Calculated properties

- Fe2NiSi (F-43m): vdW-DF magnetic moment 1.26 μB per atom; vs experiment: saturation moment per atom = 1.025 μB (inverse Heusler, Hg2CuTi type, SQUID magnetometry)
- tantalum vanadium iridium oxide (TaVIr2O8) (Immm, #71), +0.5% equibiaxial strain in (001): DFT-PBEsol magnetic moment 0.07 μB per atom
- fcc ErH2, +2% equibiaxial strain in (110): PBEsol+SOC magnetic moment 0.79 μB per atom
- cobalt manganese oxide (CoMnO3) (R3, #146), with the lattice vectors of CoNbO3: revPBE0 magnetic moment 0.60 μB per atom; vs experiment: unstrained CoMnO3 (ilmenite, R-3): saturation moment per atom = 0.144 μB (extrapolated to 0 K and infinite field)
- Sr2Fe2OSe2F2 (I4/mmm): PBEsol+SOC magnetic moment 0.89 μB per atom
- Ti2MnB6 (R-3m): DFT-HSE06 magnetic moment 0.37 μB per atom
- CrMn2Ni (Fm-3m): DFT (LDA) (remark: doubtful) magnetic moment 0.93 μB per atom
- BaSr2NiO4 (C2/c), at 5 GPa: optB88-vdW magnetic moment 0.25 μB per atom